With r²SCAN, we obtain for cubic PbTiO3 (Pm-3m, #221) a calculated energy band gap of 1.94 eV.

With GLLB-SC, we obtain for ordered AlP0.25As0.75 (Cm, #8) (-0.75% biaxial strain in the (001) plane) an electron effective mass m* of 0.35 m_e.

With GGA-PBE, we obtain for Li2AsPS6 (Cm, #8) (+2% biaxial strain in the (100) plane) a strain energy per atom of 1.174 meV atom⁻¹ and a mean biaxial stress (tension positive) of 0.400 GPa.

With GGA-PBE, we obtain for Ga4Al2N5Sb (P3m1, #156) a theoretical density of 5.120 g cm⁻³, a mean distance to the closest neighbouring atom of 2.007 Å, a cell parameter a of 3.176 Å, a lattice constant c of 19.48 Å and an average nearest-neighbor distance at the 4-coordinate Sb site of 3.068 Å.

Calculations on B8 MgTe (at 3 GPa) with LDA yield a relative enthalpy (H − H_wurtzite) of -112.0 meV atom⁻¹.

With GGA-PBE, we obtain for La3YAl4O12 (Im-3m, #229) a calculated smallest valence-to-conduction band gap at the same k-point of 3.437 eV.

Calculations on Ba2MnFeO6 (P4/mmm) (+1% biaxial strain in the (001) plane) with PET-OMat-S (machine-learned potential) yield a volume of 13.2 Å3/atom.

In experiments on CdS (P63mc), the band gap is 2.42 eV. With GGA-PBE, we obtain for hexagonal CdS a calculated smallest valence-to-conduction band gap at the same k-point of 1.108 eV.

Calculations on In5AlP6 (P3m1, #156) with PET-MAD-S 1.6 (machine-learned potential) yield a volume of 24.8 Å3/atom.

With PET-MAD-S 1.6 (machine-learned potential), we obtain for ZrLiPb2 (P4/nmm, #129) an elastic constant C44 of 41.15 GPa.

Calculations on Ti2PtPdSi4 (Pm, #6) (+2% uniaxial strain along [010]) with r²SCAN+rVV10 yield a calculated energy band gap of 0.00 eV.

With GGA-PBEsol, we obtain for ScZnInO4 (R3m) (-2.4% uniaxial strain along [11-20]) a calculated smallest valence-to-conduction band gap at the same k-point of 1.773 eV.

With r²SCAN, we obtain for BaSr2Zr3O9 (P-3m1) an electron effective mass m* of 0.51 m_e.

Experiment gives unstrained Pt0.5Ni0.5 (alloy, disordered fcc, Fm-3m) a band gap of 0 eV (a metal, no gap). With GGA-PBE, we obtain for NiPt (R-3m, #166) (+2% biaxial strain in the (0001) plane, other dimensions held) a calculated energy band gap of 0.00 eV.

With LDA, we obtain for Ti2SeS (Pmm2) (+3.6% biaxial strain in the (010) plane, other dimensions held) a strain energy per atom of 41.75 meV atom⁻¹ and a mean biaxial stress (tension positive) of 11.70 GPa.

With GGA-PBEsol, we obtain for Ce2MnN2Cl2 (I4/mmm, #139) (+3% uniaxial strain along [001]) (remark: doubtful) a magnetic moment per atom of 0.23 μ_B/atom.